Compound  Space group  Functional  Result  experiment
monoclinic intermetallic La$_{3}$NiRh  C2/m, #12  r2SCAN  5d orbital population per La atom (occupied states) 2.1; DOS-weighted average of E − E$_{F}$ over occupied La 5d states -1.87 eV; 4f orbital population per La atom (occupied states) 0.2; DOS-weighted average of E − E$_{F}$ over occupied La 4f states -1.87 eV; 3d orbital population per Ni atom (occupied states) 8.9; DOS-weighted average of E − E$_{F}$ over occupied Ni 3d states -1.90 eV  -
tetragonal intermetallic Y$_{2}$Rh$_{3}$PdGa$_{4}$  P-4m2, #115  r2SCAN  mean net atomic charge of Y from Bader analysis 1.82 e; mean net atomic charge of Rh from Bader analysis -1.19 e; mean net atomic charge of Pd from Bader analysis -0.79 e; mean net atomic charge of Ga from Bader analysis 0.18 e  -
monoclinic Mn$_{2}$Si(P$_{2}$O$_{7}$)$_{2}$  C2/c, #15  r²SCAN+U  molecular-field ordering temperature 11 K; Curie–Weiss temperature -11 K; magnon band width 1.3 meV; spin-wave velocity along the fastest direction 0.18 km/s  -
orthorhombic intermetallic YIn$_{5}$  Cmmm, #65  r2SCAN  4d orbital population per Y atom (occupied states) 2.3; DOS-weighted average of E − E$_{F}$ over occupied Y 4d states -2.30 eV; 5s orbital population per In atom (occupied states) 1.2; DOS-weighted average of E − E$_{F}$ over occupied In 5s states -5.22 eV; 5p orbital population per In atom (occupied states) 1.9; DOS-weighted average of E − E$_{F}$ over occupied In 5p states -3.50 eV  -
monoclinic sodium plutonium titanium selenide Na$_{2}$PuTiSe$_{4}$  P2/m, #10  HSE06  theoretical direct band gap 1.58 eV  -
rhombohedral BaFe$_{3}$(CO$_{3}$)$_{4}$  R3, #146  r²SCAN+U  mean net atomic charge of Ba from Bader analysis 1.66 e; mean net atomic charge of Fe from Bader analysis 1.57 e; mean net atomic charge of C from Bader analysis 2.36 e; mean net atomic charge of O from Bader analysis -1.32 e  -
CaRh6SiP3  P-6m2  r2SCAN  volume per atom 14.1 Å^3/atom  -
Ag5SeF4  I4/m  r2SCAN  Ag 4d contribution to N(E$_{F}$) in states per eV per Ag atom 0.44; Se 4p contribution to N(E$_{F}$) in states per eV per Se atom 1.49; F 2p contribution to N(E$_{F}$) in states per eV per F atom 0.17  -
SrIrCuSi2  I-4m2  r2SCAN  mean atoms-in-molecules (AIM) basin volume for Sr 16.9 Å³; mean atoms-in-molecules (AIM) basin volume for Ir 24.5 Å³; mean atoms-in-molecules (AIM) basin volume for Cu 14.0 Å³; mean atoms-in-molecules (AIM) basin volume for Si 16.4 Å³  -
monazite-type YPO$_{4}$  -  r²SCAN with spin–orbit coupling  SOC-corrected r2SCAN band gap 6.40 eV  YPO4 (I41/amd): optical gap = 8.55 eV (powder, 7 K, exciton peak in VUV luminescence excitation spectrum)
tetragonal intermetallic Ca$_{2}$Ni$_{3}$PdSn$_{4}$  P-4m2, #115  r2SCAN  lightness in the CIE L*a*b* color space 78; a* value 3; b* 11; metric chroma C*$_{ab}$ 12  -
cubic intermetallic Hf$_{6}$TaSn  Pm-3, #200  r2SCAN  reflectance at a wavelength of 450 nm 53 %; reflectance at a wavelength of 550 nm 56 %; reflectance at a wavelength of 633 nm 61 %; reflectance at a wavelength of 650 nm 62 %  -